Eu2Mo3O12 (C2/c): calculated and measured properties

Volume
- experiment: 13.86 Å³/atom (300 K, diffraction)
- calculated, r2SCAN: 13.92 Å³/atom
- calculated, r²SCAN+U: 13.86 Å³/atom